SevenNet-0 (machine-learned potential) predicts that BiAlSr2O6 in I4/m has a volume of 13 A^3/atom.
DFT-HSE06 predicts that InBiTe2 in R-3m has a heat of formation of -0.3 eV per atom.
As measured, unstrained TaBa2ScO6 (Fm-3m) has a band gap of 4.66 eV (powder, diffuse reflectance). LAK predicts that TaBa2ScO6 in Amm2 (on the lattice of ScPb2TaO6) has a calculated minimum direct band gap of 2.264 eV.
As measured, GaN (P63mc) has a thermal conductivity of 2 W/(cm K) (single crystal, 1e+18 carriers per cm³, in the basal plane, 298 K, n-type, laser flash). As measured, GaN (wurtzite, P63mc) at ambient pressure has a thermal conductivity of 2 W/(cm K) and a thermal conductivity of 225 W/(m K) (along c, low defect density, natural isotopes). PET-MAD-S 1.6 (machine-learned potential) predicts that gallium(III) nitride in P42/mnm (at 4 GPa) has a Tr(κ_L)/3 at room temperature of 130.6 W/mK, a κ_ph(300 K) perpendicular to the c axis of 118.3 W/mK, a κ_L,c(300 K) of 155.2 W/mK and a lattice thermal conductivity (κ_xx + κ_yy + κ_zz)/3 at room temperature with one isotope per element of 142.3 W/mK.